Calculated properties

trigonal ordered In0.125Ga0.875Se0.75S0.25 (P3m1, no. 156), -1% axial strain in the [11-20] direction by r2SCAN+D3(BJ) => volume per atom 24.2 Å3/atom
tetragonal potassium rhodium phosphide (KRh2P2) (I4/mmm, no. 139) by PET-MAD-S 1.6 (machine-learned potential) => volume per atom 20.1 Å3/atom; vs observed: volume 19.59 Å³/atom (diffraction)